First-principles data

Formula  Space group  observed  Functional  Volume [Å^3/atom]
ordered Sc0.75Al0.25N  No. 221  -  SevenNet-0 (machine-learned potential)  10.8
hcp Cu  P63/mmc  Cu (Fm-3m): volume 11.58 Å³/atom (diffraction)  EAM (force field)  11.9